DFT results

We ran r2SCAN+rVV10 on triclinic C13H8Br2ClN3O2 [P-1] and found that its V/N is 12 A^3/atom.
We ran r2SCAN meta-GGA on CrVO4-type aluminum orthophosphate and found that its V/N is 10 A^3/atom. In experiments on AlPO4 (P3221), the volume is 12.88 Å³/atom (298 K, diffraction).
We ran r2SCAN meta-GGA on orthorhombic V13Mn3 [Amm2] and found that its V/N is 13 A^3/atom.
When orthorhombic YTaPd2Sn2 [Pmn21] is calculated with r2SCAN meta-GGA, the V/N is 22 A^3/atom.
We ran r2SCAN+rVV10 on InGe6Se8 [R-3] and found that its V/N is 25 A^3/atom.
We ran r2SCAN+rVV10 on Na2BaOTe [P4/mmm] and found that its V/N is 25 A^3/atom.
We ran r2SCAN meta-GGA on MgWFe4 [F-43m] and found that its V/N is 13 A^3/atom.
We ran r2SCAN+U on Cu2Mn2O7 [Fdd2] and found that its V/N is 12 A^3/atom.